## Ti-Fe-Al compound Ti2Fe3Al in P4/mmm, no. 123
PBEsol results
volume: 12.1 Å³ per atom

## Mo5Ru3Ni2 in Cm, at 10 GPa
r²SCAN results
volume: 13.5 Å³ per atom

## IrCo5 in P-62m
HSE06 results
remark: doubtful: it relaxed to a cell whose proportions differ from the given one's by over 8%
volume: 12.1 Å³ per atom

## Na2AgTlF6 in R3, at 2.5 GPa
PBEsol results
volume: 14.3 Å³ per atom

## orthorhombic iron disilicide, -2% biaxial strain in the (010) plane
PBEsol results
volume: 11.8 Å³ per atom
experiment: unstrained FeSi2 (Cmce): volume 12.54 Å³/atom (diffraction)

## BiAs7S12 in Pm, no. 6, -1.6% biaxial strain in the (010) plane
r2SCAN+D3(BJ) results
volume: 21.8 Å³ per atom

## Cd4MgSTe4 in Cm
PET-OMAD-S (machine-learned potential) results
volume: 31.8 Å³ per atom

## LiCuGeSe3 in P1, no. 1
PBEsol results
volume: 21.9 Å³ per atom

## Nb-Ni compound Nb4Ni3 in P6/mmm, no. 191
SOGGA results
volume: 14.2 Å³ per atom

## Mn-Fe-Co compound Mn3Fe2Co2 in R3m, no. 160, +0.5% biaxial strain in the (0001) plane
HSE06 results
volume: 10.0 Å³ per atom

## Pb3Si3N8 in P-6, no. 174
MS1 results
volume: 13.9 Å³ per atom

## AlPO4 in Cmcm
HSE06 results
volume: 9.7 Å³ per atom
experiment: AlPO4 (P3121): volume 12.86 Å³/atom (diffraction)

## lead tin niobium oxide (Pb3SnNb2O9) in P4/mmm, no. 123, at 1.5 GPa
PBEsol results
volume: 13.2 Å³ per atom

## SbAl4PAs4 in R3m, no. 160
LDA results
volume: 23.8 Å³ per atom

## AuNi4In in P-6m2
SevenNet-l3i5 (machine-learned potential) results
volume: 13.6 Å³ per atom

## C10H14O4Pt in P-1, at 2 GPa
HSE06+D3(BJ) results
volume: 8.2 Å³ per atom
experiment: C10H14O4Pt (P-1) at ambient pressure: volume 9.54 Å³/atom (200 K, diffraction)

## lanthanum gallium oxide (LaGaO) in P4/nmm, no. 129
HSE06 results
volume: 22.2 Å³ per atom

## AuIn3As2S2 in P-4m2, no. 115
vdW-DF-C09 results
volume: 26.5 Å³ per atom

## Au-In-Bi compound Au2InBi in P4/mmm, no. 123, -1.5% uniaxial strain along [100]
r²SCAN results
volume: 24.4 Å³ per atom

## Heusler TiCo2Al in Fm-3m
EAM (force field) results
volume: 13.8 Å³ per atom

## Nb3TiGe2Sn2 in P3m1, no. 156
LDA results
volume: 18.9 Å³ per atom

## Pt-Ga compound Pt2Ga5 in R-3m, no. 166
HISS+SOC results
volume: 17.8 Å³ per atom

## Li8SnSiO8 in Amm2, no. 38
PET-OMAD-S+D3(BJ) (machine-learned potential) results
volume: 9.4 Å³ per atom

## titanium in P6/mmm, no. 191, -0.5% uniaxial strain along [0001]
PET-OMat-S (machine-learned potential) results
volume: 17.1 Å³ per atom
experiment: unstrained Ti (P63/mmc): volume 17.66 Å³/atom (diffraction)

## As4Te2S in R-3m, no. 166
rVV10 results
volume: 25.8 Å³ per atom

## zirconium titanium hafnium sulfide (Zr2TiHfS8) in P-3m1, no. 164
rev-vdW-DF2 results
volume: 21.4 Å³ per atom

## strontium tantalum oxide (Sr3Ta2O8) in R-3m, no. 166, +2% uniaxial strain along [1-100]
r²SCAN results
volume: 16.0 Å³ per atom

## ZnGaNO in Pca21, no. 29
MACE-MPA-0 (machine-learned potential) results
volume: 12.1 Å³ per atom

## Mg-Au-Ag compound MgAu5Ag2 in I4/mmm, no. 139, +1.5% biaxial strain in the (100) plane
r²SCAN results
volume: 17.5 Å³ per atom

## MnPd2Li in Fm-3m
LDA results
volume: 13.1 Å³ per atom

## Pb2FeTaO6 in P4/mmm
mBEEF results
remark: not the ground state
volume: 12.9 Å³ per atom

## aluminum gallium oxide (AlGaO3) in C2/c, no. 15
PBEsol results
volume: 9.8 Å³ per atom